Calculated properties

| Compound | Space group | Case | Method | Calculated Eg (direct) [eV] | lab value |
|---|---|---|---|---|---|
| Zn2CdHgS3Se | Pm | - | evGW0@r²SCAN | 1.630 | - |
| SrCaAgAs | F-43m | on the lattice of SrCaAgSb | GW (G0W0 from r²SCAN) | 0.225 | - |
| Hf2NbV5S12 | #1 | +3.6% biaxial (001) strain at constant perpendicular cell length | DD-r²SCANH+SOC | 1.236 | - |
| Mg2Cd4ZnS7 | #160 | at the lattice parameters of Mg2Cd4ZnSe7 | HSE12s | 2.226 | - |
| HfSeTe | #216 | - | HSEsol | 0.209 | - |
| RaSnF6 | #148 | at 6 GPa | HSE | 7.861 | - |
| ordered In0.6Ga0.2Al0.2As | #160 | - | SOGGA11-X | 2.223 | - |
| Sc2Si4O11 | #2 | - | GW (G0W0 from r²SCAN) | 7.411 | - |
| ordered Rb0.5K0.5AuSe0.5S0.5 | #38 | +1% biaxial (001) strain at constant perpendicular cell length | HSE | 3.089 | - |
| Sr2IrH5 | #107 | +2.4% axial strain in the [001] direction | rSCAN | 0.836 | - |
| Ga2AlP2As | #156 | +3.6% biaxial (0001) strain at constant perpendicular cell length | DSH | 1.757 | - |
| MgGeS2 | P63mc | - | LDA | 2.101 | - |
| ordered Mg0.4Cd0.6S | #166 | biaxial ε∥ = +1%, (10-10) plane | LDA | 1.107 | - |
| ordered Mg0.5Zn0.5SiN2 | #82 | - | evGW@r²SCAN | 5.393 | - |
| BeO | #176 | at 3 GPa | r²SCAN | 7.204 | BeO (wurtzite, P63mc) at ambient pressure: band gap 10.6 eV |
| SrTe | P63/mmc | +2.4% uniaxial strain along [11-20], other dimensions held | evGW0@r²SCAN | 3.674 | unstrained SrTe (Fm-3m): smallest direct gap 3.6 eV (optical spectroscopy) |